monoclinic indium monoselenide [C2/m], atomically thin sheet, 4 layers thick by PBE+D3(BJ) -> ionization energy 5.4 eV
rutile tin dioxide [P4₂/mnm], (001) surface plane, thickness t = 8.1 Å by DFT-LDA -> ionization energy 6.5 eV; vs measured: SnO2 (rutile, P42/mnm): ionisation energy 8.5 eV
Al₂AsSb [P-4m2], (100) surface plane, thickness t = 10.6 Å by DFT (PBE) -> ionization energy 4.9 eV
Sn₂S₃Se [Pm], atomically thin sheet, 2 layers thick by r2SCAN+rVV10 (remark: doubtful) -> ionization energy 6.4 eV
Cs₂SnBr₂I₄ [I4/mmm], (101) surface plane, thickness t = 6.8 Å by HSE06@PBE -> ionization energy 6.4 eV
In₂Ga₄SeS₅, neutral point defect V_{S} (site 1 of 5) in a sheet, 36 atoms per supercell by PBE+D3 (remark: doubtful) -> ionization energy 5.3 eV
HfSnO4 [C2/m], (100) surface, 15.8 Å film by DFT (PBE) -> ionization energy 6.0 eV
rutile-type calcium bromide, (001) surface plane, thickness t = 8.8 Å by SCAN -> ionization energy 6.9 eV
Hg₂SSe [P3m1], (11-20) surface plane, thickness t = 8.5 Å by SCAN -> ionization energy 5.7 eV
wurtzite indium antimonide [P6₃mc], (11-20) surface plane, thickness t = 4.6 Å by DFT (PBEsol) -> ionization energy 5.0 eV; vs measured: InSb (F-43m): ionisation energy 4.77 eV
SnSiGe₂ [R3m], (11-20) surface plane, H-terminated 8.2 Å slab by r2SCAN meta-GGA -> ionization energy 4.7 eV
2H-zinc sulfide, (10-10) surface plane, thickness t = 13.0 Å by DFT-LDA -> ionization energy 6.1 eV; vs measured: ZnS (phase not stated): ionisation energy 7.6 eV